First-principles data

When orthorhombic TaCo5 (space group Cmmm) (no spin) is calculated with DFT-PBEsol, the atomic volume is 11 A^3/atom.

We ran EAM (force field) on monoclinic FeCoPtNi (space group P2/m) (-1% biaxial strain in the (100) plane) and found that its total energy per atom referenced to zero strain is 2.587 meV per atom and its average in-plane stress (tensile positive) is -3.692 GPa.

When Al5Ga3P4As4 (space group Cm) is calculated with DFT-PBEsol, the formation energy is -0.2 eV atom⁻¹.

When Nb2V2Si3 (space group C2/m) is calculated with HSE12s+SOC, the N(E) within ~0.2 eV of E_F is 0.465 states/eV per atom.

We ran hybrid DFT (HSE06) on tetragonal Ce2Ir3PdSi4 (space group P-4m2) (at 2.5 GPa) and found that its calculated E_gap is 0.0 eV.

When Pt4P2O9 (space group Pnma) is calculated with MACE-MPA-0 (machine-learned potential) (remark: doubtful: the cell is unstable against strain in DFT), the arithmetic mean of the Voigt and Reuss shear moduli is 22.92 GPa, the aggregate Young's modulus Y (VRH) is 62.08 GPa, the Hill-averaged Poisson ratio is 0.354, the longitudinal wave velocity of the polycrystalline aggregate is 3.472 km s⁻¹, the transverse wave speed c_T in a polycrystalline solid is 1.649 km s⁻¹ and the θ_D^el is 235.2 K.

We ran r2SCAN+rVV10 on orthorhombic CoRh2Se2O2 (space group Imma) and found that its calculated E_gap is 0.0 eV.

We ran DFT (r2SCAN) on orthorhombic CuO (space group Cmce) and found that its atomic volume is 10 A^3/atom. When CuO (C2/c) is measured, the volume is 10.13 Å³/atom (diffraction).